Calculated properties

orthorhombic barium indium antimonide BaInSb [Pnma, no. 62] by r²SCAN+rVV10 → reflectance at a wavelength of 450 nm 45 %, reflectance at a wavelength of 550 nm 47 %, reflectance at a wavelength of 633 nm 44 %, reflectance at a wavelength of 650 nm 44 %
tetragonal Zr-Ti-Pd compound ZrTi2Pd9 [P4/mmm, no. 123] by r2SCAN → mean interband ε″ (800–2500 nm) 24
trigonal potassium lithium aluminum iodide KLiAl2I8 [P-3, no. 147] by r²SCAN+rVV10 → minimum Al–I interatomic distance 2.54 Å, minimum Li–I interatomic distance 2.97 Å, minimum K–I interatomic distance 4.10 Å
C3H7Br2NO2Pb [P21/c] by r²SCAN + spin-orbit coupling → spin splitting of the valence band 0.00 meV, VB spin-splitting coefficient α 0.00 eV Å, spin splitting of the conduction band 0.00 meV, k-linear conduction-band spin-splitting coefficient 0.00 eV Å
Rb2(OH)Br [P21/m] by r²SCAN+rVV10 → stiffness coefficient c11 29.1 GPa, stiffness coefficient c12 8.3 GPa, stiffness coefficient c13 10.0 GPa, stiffness coefficient c22 34.6 GPa, stiffness coefficient c23 18.3 GPa, stiffness coefficient c33 31.9 GPa
Mg2Ni9P3 [C2/c] by r2SCAN → maximum ρλ over the transport axes 30.8 ×10⁻¹⁶ Ω m²
trigonal Ti2NH [P3m1, no. 156] by r2SCAN → Ti 3d partial density of states at the Fermi level per eV per Ti atom 0.48, N 2p partial density of states at the Fermi level per eV per N atom 0.029, H 1s partial density of states at the Fermi level per eV per H atom 0.002
orthorhombic zirconium copper carbide Zr3CuC [Cmcm, no. 63] by r2SCAN → imaginary part of the interband dielectric function at 0.5 eV 55, imaginary part of the interband dielectric function at 0.75 eV 40, imaginary part of the interband dielectric function at 1 eV 34, imaginary part of the interband dielectric function at 1.25 eV 32, imaginary part of the interband dielectric function at 1.5 eV 26, imaginary part of the interband dielectric function at 2 eV 13
tetragonal BiGe5Te4 [I4/mmm, no. 139] by r²SCAN+rVV10 → real part of the relative permittivity at 633 nm -38, Im(ε) at 633 nm 32
YCoSn2 [Cmcm] by r2SCAN → number of electrons in occupied 4d states per Y atom 2.2, barycentre of the filled part of the Y 4d band referenced to the Fermi energy -2.63 eV, number of electrons in occupied 3d states per Co atom 8.0, barycentre of the filled part of the Co 3d band referenced to the Fermi energy -1.72 eV, number of electrons in occupied 5s states per Sn atom 1.4, barycentre of the filled part of the Sn 5s band referenced to the Fermi energy -7.96 eV
trigonal barium ruthenium oxide BaRuO3 [P3m1, no. 156] by r2SCAN → pressure derivative of the band gap -18.7 meV/GPa, computed band gap volume deformation potential 1.31 eV, computed volume deformation potential of the minimum direct band gap 0.54 eV, relative change in magnetic moment per unit volumetric strain, (dM/M)/(dV/V) 0.78, bulk modulus 70.3 GPa
gahnite (ZnAl2O4) by r2SCAN → modulus of elasticity in shear 110 GPa, Young's modulus of elasticity 281 GPa, Poisson ratio 0.28, calculated density 4.62 g cm⁻³, bulk modulus 213 GPa, universal anisotropy factor AU 0.73 [observed: shear modulus 95.1 GPa (gahnite, Voigt-Reuss-Hill average, Brillouin scattering), Young's modulus 242 GPa (spinel, ceramic, fully dense), density 4.62 g/cm³ (gahnite), bulk modulus 201.7 GPa (normal spinel, high-pressure powder X-ray diffraction)]
tetragonal Ba8As5O [I-4, no. 82] by r²SCAN+rVV10 → ħω_p 1.24 eV, rms Fermi velocity ⟨v_F²⟩^(1/2) 1.62 ×10⁵ m/s, ρλ 57.4 ×10⁻¹⁶ Ω m², smallest principal plasma frequency 0.92 eV, Drude plasma energy (maximum over directions) 1.37 eV, ρλ product along the best axis 48.9 ×10⁻¹⁶ Ω m²
rhombohedral EuMg(CO3)2 [R-3, no. 148] by r2SCAN → mean Eu Bader volume 18.5 Å3, mean Mg Bader volume 4.6 Å3, mean C Bader volume 3.2 Å3, mean O Bader volume 14.1 Å3
monoclinic tantalum oxide Ta6O [C2/m, no. 12] by r2SCAN → stiffness coefficient c44 91.1 GPa, stiffness coefficient c55 84.0 GPa, stiffness coefficient c66 92.2 GPa, stiffness coefficient c15 -13.4 GPa, stiffness coefficient c25 -8.5 GPa, stiffness coefficient c35 -10.7 GPa
tetragonal Rb2TeBr6 [I4/m, no. 87] by r²SCAN+rVV10 shifted to the HSE06 gap → computed offset of the absorption onset above the band gap 0.31 eV, lowest photon energy with direct absorption coefficient α_dir ≥ 10 μm⁻¹ 2.96 eV, absorption coefficient at 589 nm from direct transitions 0.00 per μm, photovoltaic efficiency limit of a 0.5 μm film from direct optical transitions 5.5 %